DFT results

r²SCAN+rVV10 run on As4O6 (Cmcm) finished: bulk elastic modulus = 7 GPa; vs experiment: As4O6 (P21/c): bulk modulus = 15.4 GPa (fitted together with its high-pressure forms, by compression)
r²SCAN+rVV10 run on ZnInGa2As3Te (Pmn2_1) finished: V/N = 25.2 Å^3/atom